Calculated properties

HfTi$_2$IrSi$_4$ (Pm), (001) plane strained biaxially by +1.5% / MACE-MPA-0 (machine-learned potential) / volume: 15.1 Å³ per atom
Fe3PtNi8 (Pmmm), +3% biaxial strain in the (100) plane / EAM (force field) / volume: 11.3 Å³ per atom
V$_2$CN (P-3m1), uniaxial [0001] strain of -2% / CHGNet 0.3.0 (machine-learned potential) / volume: 8.7 Å³ per atom
InLiO (Pmmm), at 9 gigapascals / PET-OMat-S (machine-learned potential) / volume: 12.3 Å³ per atom
CoNiCuAl (F-43m) / DFT (PBEsol) (remark: not the ground state) / volume: 11.2 Å³ per atom
body-centered cubic tungsten / r2SCAN meta-GGA / volume: 15.9 Å³ per atom [lab value: volume 15.85 Å³/atom (diffraction)]
PtAu (P-6m2) / DFT (PBE) / volume: 16.9 Å³ per atom
Y$_3$VB$_7$ (Cmcm) / DFT (PBE) / volume: 11.7 Å³ per atom
La2ScNb (Pmm2) / PET-OMat-S (machine-learned potential) / volume: 27.1 Å³ per atom
dhcp aluminum, P63/mmc symmetry prior to optimization / EAM (force field) / volume: 16.6 Å³ per atom [lab value: Al (Fm-3m): volume 16.60 Å³/atom (diffraction)]
D023 zirconium trialuminide / DFT (PBE) / volume: 17.5 Å³ per atom [lab value: volume 17.28 Å³/atom (diffraction)]
NbCr2C3 (P-62m), at 10 GPa / DFT (PBEsol) / volume: 8.9 Å³ per atom
zinc-blende mercury telluride / DFT (PBEsol) / volume: 34.8 Å³ per atom [lab value: volume 33.85 Å³/atom (diffraction)]
SrPbTi$_2$O$_6$ (P4/mmm) / DFT (PBE) / volume: 12.4 Å³ per atom
L12 WCo$_3$ / PET-OMat-S (machine-learned potential) / volume: 11.6 Å³ per atom [lab value: WCo3 (P63/mmc): volume 11.69 Å³/atom (diffraction)]
Cd$_3$Hg$_5$S$_8$ (P3m1) / PET-MAD-S 1.6 (machine-learned potential) / volume: 25.9 Å³ per atom
hcp gold / r2SCAN meta-GGA / volume: 17.6 Å³ per atom [lab value: volume 17.77 Å³/atom (diffraction)]
beta-titanium / DFT (PBEsol) / volume: 16.4 Å³ per atom [lab value: volume 17.68 Å³/atom (298 K, diffraction)]
Ca$_2$Ni$_3$Ge$_2$ (Pmma) / DFT (PBE) / volume: 18.1 Å³ per atom
IrCo$_3$GeSi$_3$ (R3), at 4.5 gigapascals / PET-MAD-S 1.6 (machine-learned potential) / volume: 11.3 Å³ per atom
Ga2B2N3As (Pmm2), at 1 GPa / rVV10 / volume: 14.3 Å³ per atom
Sn (tin) (P4/nmm), uniaxial [001] strain of -2% / LAK / volume: 30.6 Å³ per atom [lab value: unstrained Sn (I41/amd): volume 27.06 Å³/atom (298 K, diffraction)]
Ti$_2$Ga$_2$SnGe (P4mm), (001) plane strained biaxially by -3.6% / DFT (PBEsol) / volume: 16.6 Å³ per atom
MoP (molybdenum phosphide) (P6$_3$/mmc), (10-10) plane strained biaxially by +3% / PET-MAD-S 1.6 (machine-learned potential) / volume: 15.0 Å³ per atom [lab value: unstrained MoP (P-6m2): volume 14.35 Å³/atom (diffraction)]